| formula | space group | system | functional | remark | result | measured |
|---|---|---|---|---|---|---|
| Hf3S3Se2Te | - | sheet | HSE06 | - | conduction band minimum below the vacuum level 4.7 eV | - |
| orthorhombic Nb6WMo5 (001) surface | Immm | 20.3 Å thin film | PBEsol | - | surface energy per unit area 2.8 J/m^2 | - |
| monoclinic NaNiO2 (110) surface | P21/c | 11.7 Å thin film | r2SCAN+rVV10 | - | conduction band minimum below the vacuum level 4.0 eV | - |
| MgMnAu2 | - | (110) slab, ca. 9 Å thick | HSE03 | - | magnetization M 1.2 μB per atom | - |
| orthorhombic KIO2F2 (100) surface | Pca21 | 8.3 Å thin film | HSE06 | - | mean nearest-neighbour (NN) spacing 2.000 angstrom; geometric slab thickness excluding atomic radii 7.255 angstrom; minimum distance between any two atoms 1.760 angstrom | - |
| orthorhombic Na3NbS2Se2 | Fmm2 | neutral selenium-on-niobium antisite defect, 32 atoms per supercell, pure elements as reference | PBEsol | - | energy of formation 3.9 eV | - |
| orthorhombic TiMo2Ge6 | C222 | - | PET-OMat-S (machine-learned potential) | - | enthalpy of formation -0.2 eV per atom | - |
| cubic MgTe | Fm-3m | - | PBEsol | - | mean atomic volume 26 A^3/atom | MgTe (P63mc): volume 32.42 Å³/atom (diffraction) |
| HfZr4C4N | I4/mmm | (110) surface, 4.6 Å film | HSE06 | doubtful: it includes the strain energy of another functional's geometry | surface energy per unit area 1.8 J/m^2 | - |
| Ti5Te8 | C2/m | neutral C interstitial, 26-atom cell, Te-rich | r2SCAN+SOC | doubtful: it includes the strain energy of another functional's geometry | energy of formation 1.8 eV | - |
| orthorhombic MgVO3 | Cmcm | substitutional molybdenum impurity at the vanadium site, substituted fraction x = 1/6 | LDA | - | total magnetic moment per cell 5 Bohr magnetons; max. atomic spin moment ms 1.113 Bohr magnetons | - |
| Ca4Ni | R-3m | Zn substituting for Ni, 1 in 7 | HSE06 | - | D(E) averaged from about 0.4 eV below to about 0.4 eV above EF 0.637 states/eV per atom | - |
| trigonal Ge5C | P-3m1 | neutral carbon interstitial, periodic cell with 36 atoms | r2SCAN | - | displacement d_max of the most displaced host atom 1.826 angstrom | - |
| monoclinic Sr3Ga2As4 | C2/c | neutral gallium vacancy defect, 36 atoms per supercell, pure elements as reference | r2SCAN+D3(BJ) | doubtful: it includes the strain energy of another functional's geometry | energy of formation 3.2 eV | - |
| tetragonal RaHN | I4mm | neutral hydrogen interstitial, 24 atoms per supercell, pure elements as reference | OFR2 | doubtful: it includes the strain energy of another functional's geometry | energy of formation 1.4 eV | - |
| monoclinic Cu3AgZn2Ge2Se8 | C2 | - | PBEsol | - | mean atomic volume 22 A^3/atom | - |
| UCo3 | C2/m | Fe substituting for Co (site 1 of 3), 1 in 27 | r2SCAN | - | energy of substitution 0.5 eV | - |
| orthorhombic TiV5 (100) surface | Cmmm | 4.3 Å thin film | r2SCAN | - | D(E) averaged from about 0.2 eV below to about 0.2 eV above EF 1.085 states/eV per atom | - |
| orthorhombic MnFe14Ga | Cmmm | neutral iron vacancy defect (site 6 of 6), 32 atoms per supercell, pure elements as reference | r2SCAN | - | energy of formation 1.8 eV | - |
| rhombohedral HfWTi3C5 | R3m | neutral titanium-on-tungsten antisite defect, 40 atoms per supercell, pure elements as reference | TM | doubtful: it includes the strain energy of another functional's geometry | energy of formation -2.1 eV | - |
| Zr3N2 | Immm | (100) surface, 9.8 Å film | HISS | - | calculated electronic band gap 0.0 eV | - |
| CoAlGe | P4/nmm | (100) surface, 7.8 Å film | optB86b-vdW | - | calculated electronic band gap 0.0 eV | - |
| tetragonal RhGa4 | P-421c | - | HSE12 | - | D(E) averaged from about 0.2 eV below to about 0.2 eV above EF 0.195 states/eV per atom | - |
| hexagonal AmCl3 (0001) surface | P63/m | 8.2 Å thin film | r2SCAN+SOC | - | magnetization M 1.5 μB per atom | - |